DFT results

We ran PBEsol+D3(BJ) on CdHgBr2I2 (space group P-4m2) (-3% biaxial strain in the (001) plane) and found that its calculated Eg (direct) is 1.166 eV.
We ran rev-vdW-DF2 on CdZnO2 (space group P4mm) (on the lattice of CdSnO2) and found that its avg. NN distance rNN is 2.061 Å and its Zn-site bond length averaged over the 4 nearest neighbours is 2.009 Å.
When Li12Sc4SO11 (space group #38) is calculated with PET-OMat-S (machine-learned potential), the lowest zone-center optical phonon frequency (negative if imaginary) is -130.8 cm⁻¹.
When ZnIn2Se4 (space group I-4) is calculated with DFT (PBE) (remark: doubtful: it includes the strain energy of another functional's geometry), the ΔEf is -0.6 eV per atom.
We ran DFT (PBE) on InGaAl2Sb4 (space group P-4m2) (-2% uniaxial strain along [110]) (remark: doubtful: the gap is so narrow that the bands may be inverted) and found that its reciprocal of the direction-averaged inverse hole effective mass is 0.051 m0.
We ran DFT (PBEsol) on Sb10Te3 (space group #166) and found that its lattice parameter a is 4.316 Å, its cell parameter along the c axis is 73.63 Å, its ρ_calc is 6.712 g/cm3, its avg. NN distance rNN is 2.971 Å, its minimum distance from Te to its nearest neighbors is 3.013 Å and its longest center-to-vertex distance in the Te coordination polyhedron is 3.394 Å. Experiment gives it a = 4.289, c = 75.51 Å (293 K, diffraction).
We ran MACE-MPA-0+D3(BJ) (machine-learned potential) on NbOI2 (space group #5) (-2% axial strain in the [001] direction) and found that its strain energy is 2.439 meV atom⁻¹ and its axial stress under uniaxial loading (tensile positive) is -1.423 GPa.
When rhombohedral InSe (under an applied pressure of 1.5 GPa) is calculated with r2SCAN+D3(BJ), the calculated Eg (direct) is 0.839 eV. In experiments on InSe (rhombohedral, R3m) at ambient pressure, the smallest direct gap is 1.35 eV.
We ran DFT (PBEsol) on Li3Ag3Sn2 (space group Pmm2) and found that its ΔEf is -0.3 eV per atom.
We ran DFT (r2SCAN) on Sn2HfTiO6 (space group Amm2) and found that its ρ_calc is 6.898 g/cm3, its avg. NN distance rNN is 1.967 Å, its lattice parameter a is 7.841 Å, its unit-cell edge length b is 5.767 Å, its cell parameter along the c axis is 5.960 Å and its Sn-site bond length averaged over the 5 nearest neighbours is 2.442 Å.
When MgIn2HfO6 (space group #164) is calculated with DFT (r2SCAN), the ρ_calc is 6.926 g/cm3, the avg. NN distance rNN is 2.089 Å, the lattice parameter a is 3.481 Å, the cell parameter along the c axis is 12.07 Å and the average distance from the In site to its first coordination shell is 1.994 Å.
We ran PBEsol+D3(BJ)-ATM on AlSb (space group #216) (under biaxial strain of +0.8% in the (001) plane) and found that its strain energy is 0.909 meV atom⁻¹ and its half-trace of the in-plane stress tensor (compression negative) is 0.637 GPa.
We ran DFT (PBE) on theta-TaN (space group P-6m2) (+0.5% biaxial strain in the (0001) plane) and found that its volume is 11 A^3/atom. As measured, unstrained TaN (P-6m2) has a volume of 10.78 Å³/atom (diffraction).
When SrC2-I (+3% axial strain in the [110] direction) is calculated with DFT (r2SCAN) (remark: without LO-TO splitting), the highest Γ-point phonon frequency is 1907 cm⁻¹. In experiments on unstrained SrC2 (I4/mmm), the highest zone-centre phonon is 1850 cm⁻¹ (powder).
When LiBiO2 (space group #166) is calculated with PBE+D3(BJ), the reciprocal of the direction-averaged inverse hole effective mass is 1.081 m0.
When Zn2PBr (space group #156) is calculated with r2SCAN+D3(BJ) (remark: doubtful: the gap is so narrow that the bands may be inverted), the reciprocal of the direction-averaged inverse hole effective mass is 0.271 m0.
We ran PET-OMAD-S (machine-learned potential) on Cu2O (space group Pn-3m) (at 6 GPa) and found that its volume is 12 A^3/atom. In experiments on Cu2O (Pn-3m) at ambient pressure, the volume is 12.96 Å³/atom (diffraction).
We ran DFT (r2SCAN) on Ti2InC MAX phase (+2.25% axial strain in the [11-20] direction) and found that its near-Fermi-level density of states (DOS, window half-width ≈ 0.2 eV) is 0.290 states/eV per atom.
When MgCdHgS3 (space group #156) is calculated with DFT (PBEsol), the C33 is 90.80 GPa, the C44 is 14.43 GPa, the ν (Hill average) is 0.371, the longitudinal sound velocity vl (polycrystalline) is 4.063 km/s, the shear sound speed (polycrystalline) is 1.838 km/s and the Debye temperature derived from elastic moduli is 213.2 K.
When spinel CdIn2S4 is calculated with PET-OMat-S (machine-learned potential), the volume is 24 A^3/atom. Experiment gives CdIn2S4 (Fd-3m) a volume of 22.48 Å³/atom (diffraction).
When SnGeO4 (space group #65) (under an applied pressure of 2.5 GPa) is calculated with DFT (PBE) (remark: without LO-TO splitting), the highest Γ-point phonon frequency is 773 cm⁻¹.
When BiTaC2 (space group P63mc) is calculated with PBE+D3(BJ), the average electron effective mass is 0.55 m0.
When SI (space group Aea2) is calculated with r2SCAN+rVV10, the reciprocal of the direction-averaged inverse hole effective mass is 0.644 m0.
We ran SCAN on ScInGaN3 (space group #156) (ε_biax = -2.4% in the (10-10) plane, all other strains zero) and found that its strain energy is 22.75 meV atom⁻¹ and its half-trace of the in-plane stress tensor (compression negative) is -13.78 GPa.